Task: estimate the HSE12s result for SrZn₂O₃ (space group Cmmm, #65).
Answer: theoretical bandgap 2.04 eV

Task: estimate the GGA-PBEsol result for Pb₃ZnSTe₂Se (space group Pm, #6) (-1.2% [001] uniaxial strain).
Answer: total energy per atom referenced to zero strain 0.383 meV per atom and applied uniaxial stress (σ > 0 for tension) -0.348 GPa

Q: What does r²SCAN give for Ca₂SnO₄ (calcium orthostannate) (space group Pbam, #55) (P = 3 GPa)?
A: The lattice constant a is 5.709 Å, the b is 9.622 Å, the lattice constant c is 3.247 Å, the density is 4.895 g/cc, the ⟨dNN⟩ is 2.142 Å and the shortest center-to-vertex distance in the Ca coordination polyhedron is 2.336 Å.
Experiment gives Ca2SnO4 (orthorhombic Pb2PtO4-type, Pbam) a = 5.75, b = 9.699, c = 3.266 Å (powder XRD, on the paper's own axes).

Task: estimate the HSE result for ZrSiO4 (space group I41/amd).
Answer: theoretical lowest direct band-gap energy E_dir 6.769 eV

Task: estimate the r²SCAN result for Pb₂MgS₂Se (space group I4/mmm, #139).
Answer: theoretical lowest direct band-gap energy E_dir 1.580 eV

Q: What does PET-MAD-S 1.6+D3(BJ) (machine-learned potential) give for CsRbLi₄As₂ (space group Pmm2, #25)?
A: The compression modulus is 20 GPa.

Q: What does GGA-PBEsol give for LaCuS₂ (space group P4̄2₁m, #113)?
A: The heat of formation is -1.37 eV/atom.

Task: estimate the HISS result for La₄Ti₂MgZnN₂ (space group I4/mmm, #139).
Answer: volume per atom 23.4 Å³/atom

Task: estimate the HSE result for Na2PdF6 (space group P-3m1).
Answer: theoretical bandgap 4.34 eV

Task: estimate the LDA result for gamma-gallium selenide (-1% [11̄00] uniaxial strain).
Answer: total energy per atom referenced to zero strain 0.730 meV per atom and applied uniaxial stress (σ > 0 for tension) -0.927 GPa

Q: What does GGA-PBEsol give for BaSnS2 (space group Pm) (remark: without LO-TO splitting)?
A: The highest phonon wavenumber at q = 0 (without LO–TO splitting) is 289 cm⁻¹.

Q: What does HSE give for Cu₂HgGeS₂Te₂ (space group C2, #5) (+2% biaxial strain parallel to (010))?
A: The theoretical lowest direct band-gap energy E_dir is 0.697 eV, the total energy per atom referenced to zero strain is 3.970 meV per atom and the average in-plane stress (tensile positive) is 1.299 GPa.

Task: estimate the PBEsol+DMFT result for Fe₂As₂O₇ (space group C2/m, #12).
Answer: largest long-lived d-shell local moment in the paramagnetic state 3.841 μB and maximum instantaneous local moment of a d shell 3.866 μB

Task: estimate the rVV10 result for GeGaSbSe (space group P3m1, #156).
Answer: Voigt–Reuss–Hill shear modulus 18.34 GPa, E_Hill 46.27 GPa, single-crystal elastic constant C11 80.13 GPa, single-crystal elastic constant C12 20.76 GPa, single-crystal elastic constant C13 21.61 GPa and single-crystal elastic constant C33 31.73 GPa

Q: What does r²SCAN give for InGa₂AlAs₄ (space group Amm2, #38)?
A: The theoretical bandgap is 0.82 eV.

Task: estimate the r²SCAN result for Nb2Pt (space group I4/mcm) (-1.6% biaxial strain in the (001) plane).
Answer: volume per atom 17.3 Å³/atom

Q: What does HSE give for WGe (space group P213)?
A: The theoretical bandgap is 0.00 eV.

Q: What does PET-OMAD-S (machine-learned potential) give for SrNbNO2 (space group P4mm)?
A: The volume per atom is 13.6 Å³/atom.

Q: What does r²SCAN give for VTaC (space group R3m)?
A: The lowest Γ-point phonon frequency excluding acoustic modes (imaginary reported as negative) is 195.9 cm⁻¹.

Task: estimate the vdW-DF3-opt2 result for TaBiO₅ (space group P4/n, #85).
Answer: CBM effective mass 0.50 mₑ

Q: What does LDA give for TiTaNb₂ (space group F4̄3m, #216)?
A: The density of states within about 0.2 eV of the Fermi energy is 1.826 states/eV per atom and the average electron speed at the Fermi level is 4.075 10⁵ m/s.

Task: estimate the r²SCAN-L result for Na₂InScS₄ (space group P3̄m1, #164).
Answer: hole effective mass mh* harmonically averaged over directions 0.674 mₑ

Q: What does DSH give for Be₂Cd₃STe₄ (space group R3m, #160)?
A: The theoretical bandgap is 1.62 eV.

Q: What does PET-OMAD-S (machine-learned potential) give for MgHgBeS₃ (space group Imm2, #44) (-4.5% biaxial strain in (001), no Poisson relaxation) (remark: without LO-TO splitting)?
A: The highest phonon wavenumber at q = 0 (without LO–TO splitting) is 586 cm⁻¹.